[r2SCAN meta-GGA] beta-sodium azide: mean atomic volume = 14 Å³/atom
[r2SCAN meta-GGA] Lu in P63/mmc: mean atomic volume = 29 Å³/atom; vs experimental value: volume 29.69 Å³/atom (diffraction)
[DFT (PBEsol)] LiNiBC in P4/nmm: mean atomic volume = 11 Å³/atom
[revPBE+D3(BJ)] ordered In0.5Al0.5N in R3m, +1.6% biaxial strain in the (0001) plane: mean atomic volume = 13 Å³/atom
[optB86b-vdW] tantalum tungsten molybdenum phosphide (TaWMoP3) in P3m1: mean atomic volume = 15 Å³/atom
[DFT (PBEsol)] D022 tantalum trialuminide in I4/mmm: mean atomic volume = 16 Å³/atom; vs experimental value: volume 15.75 Å³/atom (293 K, diffraction)
[PET-OMAD-S (machine-learned potential)] sodium cuprate(III) in C2/m: mean atomic volume = 12 Å³/atom; vs experimental value: volume 11.44 Å³/atom (diffraction)
[DFT (PBE)] TiHfCO in P4/mmm: mean atomic volume = 11 Å³/atom
[PET-MAD-S 1.6 (machine-learned potential)] MgZnSe2 in R-3m: mean atomic volume = 20 Å³/atom
[PET-OMAD-S (machine-learned potential)] ordered Zn0.5Hg0.5Te in P-4m2: mean atomic volume = 31 Å³/atom
[DFT (PBE)] C54 titanium disilicide: mean atomic volume = 14 Å³/atom; vs experimental value: volume 14.14 Å³/atom (diffraction)
[DFT (PBEsol)] Heusler ZrCu2Al in Fm-3m: mean atomic volume = 15 Å³/atom
[DFT (PBEsol)] SbAl3As4 in P-43m: mean atomic volume = 25 Å³/atom
[DFT (PBEsol)] beta-tin elemental silicon in I41/amd: mean atomic volume = 15 Å³/atom; vs experimental value: Si (Fd-3m): volume 20.02 Å³/atom (diffraction)
[WC] palladium ditelluride in P-3m1, -4.5% uniaxial strain along [11-20]: mean atomic volume = 24 Å³/atom; vs experimental value: unstrained PdTe2 (P-3m1): volume 23.90 Å³/atom (113 K, diffraction)
[DFT (PBEsol)] NaZnN in F-43m: mean atomic volume = 12 Å³/atom
[SevenNet-l3i5 (machine-learned potential)] wurtzite SiGe in P63mc, +2.4% biaxial strain in the (0001) plane: mean atomic volume = 23 Å³/atom
[CHGNet 0.3.0 (machine-learned potential)] CsCl-type LaMg: mean atomic volume = 31 Å³/atom; vs experimental value: volume 31.17 Å³/atom (diffraction)
[DFT (PBEsol)] NiSi3P4 in I-42m, -1% biaxial strain in the (001) plane: mean atomic volume = 17 Å³/atom; vs experimental value: unstrained NiSi3P4 (I-42m): volume 17.22 Å³/atom (diffraction)
[r2SCAN meta-GGA] ordered Hf0.5Ti0.5N in R-3m: mean atomic volume = 11 Å³/atom
[DFT (PBEsol)] wurtzite zinc telluride in P63mc: mean atomic volume = 28 Å³/atom; vs experimental value: volume 27.59 Å³/atom (diffraction)
[DFT (PBEsol)] RhIn3 intermetallic in Pm-3m: mean atomic volume = 19 Å³/atom
[DFT (PBE)] GaBP2 in R3m, +4.5% uniaxial strain along [11-20]: mean atomic volume = 17 Å³/atom
[PET-OMAD-S (machine-learned potential)] Rb4IF3 in Pm-3m: mean atomic volume = 32 Å³/atom
[GFN1-xTB (tight binding)] zincblende gallium monoarsenide, at 6 GPa: mean atomic volume = 22 Å³/atom; vs experimental value: GaAs (F-43m) at ambient pressure: volume 22.59 Å³/atom (diffraction)
[r2SCAN meta-GGA] BGaAs2 in P-4m2: mean atomic volume = 18 Å³/atom
[DFT (PBE)] B2 SbIn: mean atomic volume = 27 Å³/atom; vs experimental value: SbIn (F-43m): volume 33.98 Å³/atom (diffraction)
[rev-vdW-DF2] Ga2AlBN4 in P-42m, +1.5% biaxial strain in the (001) plane: mean atomic volume = 10 Å³/atom
[DFT (PBE)] HgS in P63mc: mean atomic volume = 27 Å³/atom; vs experimental value: HgS (F-43m): volume 25.05 Å³/atom (diffraction)
[PBE+D3(BJ)] β-elemental tin in I41/amd, +2.4% biaxial strain in the (001) plane: mean atomic volume = 28 Å³/atom; vs experimental value: unstrained Sn (I41/amd): volume 27.06 Å³/atom (298 K, diffraction)
[r2SCAN meta-GGA] TiMoVC2 in R3m: mean atomic volume = 11 Å³/atom
[PBE+D3(BJ)] c-boron nitride: mean atomic volume = 6 Å³/atom; vs experimental value: volume 5.91 Å³/atom (diffraction)